formula & space group & system & experimental value & theory & remark & result \\
\hline
hexagonal FeScSi & P6̄2m, no. 189 & - & - & WC & - & calculated band gap 0.0 eV \\
Sr3Al2Ge4 & C2/m & Tl substituting for Al, 1 in 6 & - & optB88-vdW & doubtful: it includes the strain energy of another functional's geometry & substitution energy E_sub 1.1 eV \\
chalcopyrite CuInS2 & I-42d & - & band gap = 1.5 eV (optical absorption and thermoreflectance) & HISS & - & calculated widest DOS gap near the Fermi level EF 1.705 eV; calculated energy gap between occupied and unoccupied states 1.705 eV \\
monoclinic AgCa₂Cu₂ & C2/c, no. 15 & - & - & DFT (PBEsol) & - & bulk modulus K 55 GPa \\
Pt2CuIn & I4/mmm & (100) surface, 4.0 Å film & - & DFT (PBEsol) & doubtful & average DOS within approximately ±0.2 eV of the Fermi level 0.526 states/eV per atom \\
monoclinic Ba₂O₆SrTa & P2₁/c, no. 14 & K incorporated on the Sr sublattice (KSr), substitution level 1/4 & - & hybrid DFT (HSE06) & doubtful: it includes the strain energy of another functional's geometry & substitution energy E_sub 5.6 eV \\
monoclinic BaF₁₀SrY₂ & C2/m, no. 12 & - & - & hybrid DFT (HSE06) & - & average volume per atom 21 A^3/atom \\
monoclinic Ga₄In₂S₃Te₃ & Cm, no. 8 & freestanding sheet, layer count 2 & - & r²SCAN+D3(BJ) & - & cleaving energy 0.3 J/m² \\
Co4NiVS8 & R3m & - & - & BEEF-vdW & - & average DOS within approximately ±0.4 eV of the Fermi level 0.464 states/eV per atom; electron spin polarization in an energy window around EF -8.87 %; largest local magnetic moment (spin contribution) 1.175 μB \\
Zr2Pt3Si4 & Cmce & (110) surface, 5.1 Å film & - & DFT-LDA & - & average DOS within approximately ±0.2 eV of the Fermi level 0.485 states/eV per atom \\
orthorhombic Cr₂Fe & Fmmm, no. 69 & - & - & vdW-DF & - & average DOS within approximately ±0.4 eV of the Fermi level 0.925 states/eV per atom; electron spin polarization in an energy window around EF 9.64 %; largest local magnetic moment (spin contribution) 1.907 μB \\
rhombohedral BGa₄P₄Sb & R3m, no. 160 & (112̄0) slab, 3.8 Å thick & - & r²SCAN+D4 & - & E_surf 0.5 J/m² \\
Si6GeSn5 & Cm & neutral Ge-on-Sn antisite (site 3 of 5), 36-atom cell & - & DFT (r2SCAN) & - & average outward displacement of the defect's nearest neighbors -0.129 Å; largest displacement of a host atom 0.167 Å \\
orthorhombic RuTa & Cmmm, no. 65 & (110) slab, 9.0 Å thick & - & PET-OMat-S (machine-learned potential) & - & E_surf 2.0 J/m² \\
monoclinic Ag₂Al₄Cu₃Ti & Cm, no. 8 & neutral Ag vacancy (VAg) (13-fold site), 30-atom host supercell & - & DFT (PBEsol) & - & average outward displacement of the defect's nearest neighbors -0.105 Å; largest displacement of a host atom 0.411 Å \\
tetragonal Al₂Ru & I4/mmm, no. 139 & Mn incorporated on the Al sublattice (MnAl), substitution level 1/32 & - & r²SCAN+rVV10 & - & substitution energy E_sub 1.0 eV \\
orthorhombic Ge₆Nb₂Ta & C222, no. 21 & (001) slab, 20.2 Å thick & - & DFT (r2SCAN) & - & ⟨dNN⟩ 2.629 Å; film thickness measured between the outermost atomic centers 18.40 Å; min. internuclear distance 2.559 Å \\
tetragonal Ag₂Cl₅FSn & I4mm, no. 107 & - & - & DFT (PBEsol) & - & ΔHf -0.9 eV/atom \\
zinc-blende BeTe & - & - & - & LC-ωPBE & - & average volume per atom 22 A^3/atom \\
Fe2Co3Pd2 & C2/m & - & - & DFT (r2SCAN) & - & average DOS within approximately ±0.4 eV of the Fermi level 0.796 states/eV per atom; electron spin polarization in an energy window around EF -69.52 %; largest local magnetic moment (spin contribution) 2.962 μB \\
Ti3GaO & Cmcm & (110) surface, 5.9 Å film & - & SG4 & doubtful: it includes the strain energy of another functional's geometry & E_surf 2.2 J/m² \\
AgCu3In & P-1 & (001) surface, 12.1 Å film & - & hybrid DFT (HSE06) & - & calculated band gap 0.0 eV \\
trigonal HgSTe₃Zn₃ & P3m1, no. 156 & neutral antisite Zn on the Te sublattice (ZnTe) (next to 4 Zn), 32 atoms per supercell, pure elements as reference & - & hybrid DFT (HSE06) & doubtful: it includes the strain energy of another functional's geometry & E_form 3.8 eV \\
tetragonal Hf₄N₄Ti & I4/m, no. 87 & - & - & WC & - & average DOS within approximately ±0.2 eV of the Fermi level 0.460 states/eV per atom \\
rhombohedral AsTe₂Tl & R3m, no. 160 & neutral Cu interstitial (Cuᵢ), 28-atom host supercell & undoped AsTe2Tl (amorphous): optical gap = 0.62 eV (300 K) & hybrid DFT (HSE06) & - & calculated widest DOS gap near the Fermi level EF 0.616 eV; calculated energy gap between occupied and unoccupied states 0.000 eV \\
Y4In3GaAl8 & I4/mmm & - & - & MACE-MPA-0 (machine-learned potential) & - & bulk modulus K 64 GPa \\
trigonal S₈SnTi₂Zr & P3m1, no. 156 & Se incorporated on the S sublattice (SeS) (site 2 of 8), substitution level 1/24 & - & DFT-LDA & - & calculated widest DOS gap near the Fermi level EF 0.282 eV; calculated energy gap between occupied and unoccupied states 0.282 eV \\
monoclinic Na₂O₃U & C2/m, no. 12 & (010) slab, 10.2 Å thick & - & hybrid DFT (HSE06) & doubtful: it includes the strain energy of another functional's geometry & E_surf 0.8 J/m² \\
monoclinic Pt₄S₄SeTe₃ & Cm, no. 8 & As incorporated on the S sublattice (AsS) (site 1 of 3), substitution level 1/12 & - & DFT (PBEsol) & - & calculated energy gap between occupied and unoccupied states 0.000 eV \\
TiNbVIr & F-43m & (110) surface, 6.5 Å film & - & DFT-LDA & - & work function φ 4.2 eV \\
Mg3PtAu2 & P4/mmm & (101) surface, 6.0 Å film & - & r²SCAN+SOC & doubtful: it includes the strain energy of another functional's geometry & E_surf 1.2 J/m² \\
rhombohedral O₆PbSr₄ & R3̄c, no. 167 & - & - & MS2 & - & CBM effective mass 0.39 m_e \\